Simulation summary

According to r2SCAN, Pt₃NiGe₂Si₂ (Pm) (uniaxially strained by -1.2% along [001]) has a volume of 15.0 Å³/atom.
According to rev-vdW-DF2, MnBi₂Te₄ (R3̄m) ((0001) in-plane biaxial strain of +3%) has a volume of 32.4 Å³/atom. In the lab, unstrained MnBi2Te4 (R-3m) shows a volume of 31.69 Å³/atom (diffraction).
At the PBEsol level, PdAu (R-3m) (+3.6% biaxial strain in the (10-10) plane, other dimensions held) shows a mean distance to the nearest neighbour of 2.846 Å, a shortest distance from Pd to its first shell of neighbours of 2.846 Å and a longest distance from Pd to its first shell of neighbours of 2.922 Å.
At the PET-OMAD-S (machine-learned potential) level, argutite (GeO₂) ((001) in-plane biaxial strain of -3%) shows a volume of 9.0 Å³/atom. In the lab, unstrained GeO2 (P42/mnm) shows a volume of 9.21 Å³/atom (diffraction).
At the PBE+D3(BJ) level, TiSnS2Se2 (Pm) shows a calculated band gap of 0.00 eV.
At the MS2 level, Si₃C₂Ge (P3m1) (under 2 GPa pressure) (remark: doubtful: the average over energy may be far from the value at the Fermi level itself, and can even change the other way) shows a density of states within about 0.4 eV of the Fermi level of 0.201 states/eV per atom.
According to EAM (force field), PtPdNi₂ (C2/m) (+2% strain along [100], no Poisson relaxation) has an energy relative to the unstrained cell of 4.659 meV/atom and a uniaxial stress, positive in tension of 5.649 GPa.
According to PBEsol, Cs₂YAsSe (P6̄m2) (uniaxially strained by +0.8% along [112̄0]) has a mean transverse strain of -0.413 %.
According to LDA, MnFe2Al (I4/mmm) (at 6 GPa) (remark: doubtful: the gap is so narrow that the bands may be crossed or inverted) has a calculated band gap of 0.08 eV.
At the PBEsol level, ScNbO₄ (P4̄m2) shows a hole mass (harmonic mean over directions) of 1.335 m_e.
At the LDA level, ScAlO₃ (Pm3̄m) shows a formation energy of -3.31 eV/atom.
At the PBEsol level, rock-salt GeS shows a volume of 19.5 Å³/atom. In experiments on GeS (Pnma), the volume is 20.48 Å³/atom (diffraction).
According to PBEsol, AgNbO3 (P4/mbm) has a formation energy of -1.88 eV/atom.
According to PBEsol, Cd₄HgSe₅ (I4̄) has a lowest optical phonon at the zone centre (negative if imaginary) of 34.37 cm⁻¹.
At the PBE level, BiAlO3 (R3m) (-3% biaxial strain in the (0001) plane) shows a hole mass (harmonic mean over directions) of 1.424 m_e, an energy relative to the unstrained cell of 25.40 meV/atom and a mean in-plane stress, positive in tension of -12.06 GPa.
At the PBEsol level, epsilon-FeSi ((001) in-plane biaxial strain of +0.8%) shows an energy relative to the unstrained cell of 1.865 meV/atom and a mean in-plane stress, positive in tension of 3.569 GPa.